When the (010) ditantalum pentoxide surface (Cmmm, orthorhombic) (film thickness 19.4 Å) is calculated with PBE0@PBE, the ionization energy is 7.18 eV.
We ran r²SCAN on the (001) Al$_{4}$GeO$_{8}$ surface (C2/m, monoclinic) (film thickness 15.2 Å) and found that its ionization energy is 6.92 eV.
We ran HSE06@PBE on the (110) zinc-blende gallium monophosphide surface (film thickness 7.8 Å) and found that its ionization energy is 5.82 eV. In experiments on it, the ionisation energy is 6.01 eV ((110) face).
We ran HSE on the (010) ordered In$_{0.25}$Ga$_{0.25}$Al$_{0.5}$Sb surface (Cm, monoclinic) (film thickness 6.6 Å) and found that its ionization energy is 5.17 eV.
We ran GGA-PBEsol on the (100) surface of HfO2 (P42/nmc) (5.4 Å film) and found that its ionization energy is 4.85 eV.
We ran r²SCAN on a two-dimensional structure of boron nitride (P$\bar{6}$m2, hexagonal) (2 layers thick) (remark: doubtful) and found that its ionization energy is 6.10 eV.
When the (010) ordered Hf$_{0.5}$Ti$_{0.5}$O$_{2}$ surface (P2$_{1}$/m, monoclinic) (film thickness 3.6 Å) is calculated with GGA-PBE, the ionization energy is 7.81 eV.
When the (0001) β-tritin tetranitride surface (P6$_{3}$/m, hexagonal) (film thickness 8.6 Å) is calculated with HSE, the ionization energy is 6.41 eV. In the lab, Sn3N4 (Fd-3m) shows an ionisation energy of 5.9 eV (film).
When the (110) fluorite cadmium difluoride surface (Fm$\bar{3}$m, cubic) (film thickness 15.2 Å) is calculated with LDA, the ionization energy is 7.77 eV. When CdF2 (Fm-3m) is measured, the ionisation energy is 11.7 eV (photoemission threshold, UPS).
When the (010) ordered Hf$_{0.5}$Zr$_{0.5}$O$_{2}$ surface (Pmmn, orthorhombic) (film thickness 7.1 Å) is calculated with HSE06@PBE, the ionization energy is 7.02 eV.
We ran r²SCAN+D3(BJ) on a sheet of W2SSe3 (C2/m) (1 layer) (remark: doubtful) and found that its ionization energy is 5.28 eV.
When the (100) perovskite magnesium metagermanate surface (film thickness 7.7 Å) is calculated with GGA-PBEsol, the ionization energy is 6.53 eV.
When the (110) cubic mercury(II) telluride surface (F$\bar{4}$3m, cubic) (film thickness 11.8 Å) is calculated with GGA-PBE, the ionization energy is 4.93 eV. Measurements on HgTe (F-43m) find an ionisation energy of 5.5 eV (photoelectric threshold).
When the (100) InScO$_{3}$ surface (C2/m, monoclinic) (film thickness 11.5 Å) is calculated with AM05, the ionization energy is 6.09 eV.
When the (100) surface of GeSi5 (I-4m2) (3.9 Å film, hydrogen-capped) is calculated with BLYP, the ionization energy is 4.84 eV.
When the (111) diamond-cubic germanium surface (Fd$\bar{3}$m, cubic) (9.8-Å-thick slab passivated with hydrogen) is calculated with r²SCAN, the ionization energy is 4.61 eV.
We ran HSE06@PBE on the (11-20) surface of CaFCl (P63/mmc) (3.9 Å film) and found that its ionization energy is 9.20 eV.
We ran r²SCAN on a two-dimensional structure of WSeTe (P6$_{3}$mc, hexagonal) (layer number N = 1) (remark: doubtful) and found that its ionization energy is 4.71 eV.
When the (010) Ge$_{4}$Si$_{3}$C surface (Cm, monoclinic) (film thickness 3.8 Å) is calculated with LDA, the ionization energy is 4.98 eV.
We ran vdW-DF-C09 on the (11-20) surface of MgGeN2 (P3m1) (12.8 Å film) and found that its ionization energy is 4.52 eV.
When the (010) KScBr$_{4}$ surface (Cmmm, orthorhombic) (film thickness 21.2 Å) is calculated with GGA-PBE, the ionization energy is 6.76 eV.
We ran GGA-PBE on a two-dimensional structure of Sn$_{2}$PtS$_{2}$Se$_{4}$ (Cm, monoclinic) (2 layers thick) (remark: doubtful) and found that its ionization energy is 5.66 eV.
We ran r²SCAN on the (100) BaTeS$_{2}$ surface (P$\bar{4}$2$_{1}$m, tetragonal) (film thickness 10.8 Å) and found that its ionization energy is 5.33 eV.
When the (010) ordered Cd$_{0.5}$Zn$_{0.5}$S$_{0.5}$Se$_{0.5}$ surface (Pmc2$_{1}$, orthorhombic) (film thickness 14.1 Å) is calculated with r²SCAN, the ionization energy is 5.89 eV.
We ran HSE06@PBE on the (101) rutile-type silicon(IV) oxide surface (film thickness 6.8 Å) and found that its ionization energy is 8.48 eV. In the lab, SiO2 (amorphous) shows an ionisation energy of 9.4 eV.
When the (110) anhydrous calcium sulfate surface (F$\bar{4}$3m, cubic) (film thickness 6.0 Å) is calculated with GGA-PBEsol, the ionization energy is 7.44 eV.
When the (10$\bar{1}$0) AlIn$_{2}$Ga$_{3}$As$_{6}$ surface (P31m, trigonal) (film thickness 12.3 Å) is calculated with PBEsol+D3(BJ), the ionization energy is 4.98 eV.
We ran r²SCAN on a (110)-oriented film of silver gallium disulfide (approximately 8 Å thick, indexed in the unit cell of the ordered structure) and found that its ionization energy is 6.18 eV.
We ran PBE+D3 on the (010) monoclinic caustic soda surface (film thickness 11.8 Å) and found that its ionization energy is 3.97 eV.
When the (100) HgGeSe$_{2}$ surface (Pmn2$_{1}$, orthorhombic) (film thickness 7.8 Å) is calculated with r²SCAN, the ionization energy is 5.69 eV.
When the (11-20) surface of AuGaTe2 (P3m1) (4.4 Å film) is calculated with LDA, the ionization energy is 5.54 eV.
When the (11$\bar{2}$0) GaBSb$_{2}$ surface (R3m, rhombohedral) (film thickness 8.0 Å) is calculated with PBEsol+D3(BJ), the ionization energy is 4.67 eV.